Computed values

TcGaAl (P3212) by r²SCAN+rVV10 -> computed band gap 0.00 eV
Ti₂CO (Fd3̄m) by r²SCAN -> computed band gap 0.00 eV
ScSe₂ (P3̄m1) by r²SCAN+rVV10 -> computed band gap 0.00 eV
Al₈CON₆ (Pmn2₁) by HSE -> computed band gap 4.95 eV
KTlInAlTe₄ (P4/nbm) by HSE -> computed band gap 1.40 eV
K₄ZnO₃ (Cc) by r²SCAN -> computed band gap 2.04 eV
K2H(NH2) (Pnna) by HSE -> computed band gap 3.94 eV
alpha-Zn2V2O7 (C2/c) by HSE -> computed band gap 4.04 eV
CoNi₅Cu₅ZnH₆ (Pmmm) by HSE -> computed band gap 0.00 eV
NaGe₂N₃ (Cmc2₁) by HSE -> computed band gap 3.95 eV
ZrIBr₂ (C2) by HSE06 with spin-orbit coupling -> computed band gap 1.05 eV
Cs₂K₂Mg₃F₁₀ (Cmce) by HSE -> computed band gap 8.54 eV
Gd₁₆Bi₂O₂₇ (C2/m) by HSE -> computed band gap 3.87 eV
CaCd₂P₂ (P3̄m1) by HSE -> computed band gap 1.65 eV [measured: band gap = 1.58 eV (powder, photoluminescence)]
Ag₁₁Mo(PO₄)₄ (I4̄) by HSE -> computed band gap 0.00 eV
Co₅Ga₄Sb₂ (C2/m) by r²SCAN -> computed band gap 0.00 eV
Zn3Se2S (Imm2) by DD-r²SCANH with spin-orbit coupling -> computed band gap 3.06 eV
Ga₃RhO₆ (P2₁/c) by r²SCAN -> computed band gap 1.89 eV
Pd₃Cu₁₉Ag₂Au₁₂ (C2/m) by r²SCAN -> computed band gap 0.00 eV
AgAuSe (C2/m) by HSE -> computed band gap 1.23 eV
SrPo (Fm3̄m) by HSE -> computed band gap 2.25 eV
CaSn₂O₅ (Cmcm) by HSE -> computed band gap 3.29 eV
Rb3BiO3 (P213) by DD-r²SCANH with spin-orbit coupling -> computed band gap 5.67 eV
stannite Cu₂CdSiTe₄ by HSE06 with spin-orbit coupling -> computed band gap 1.05 eV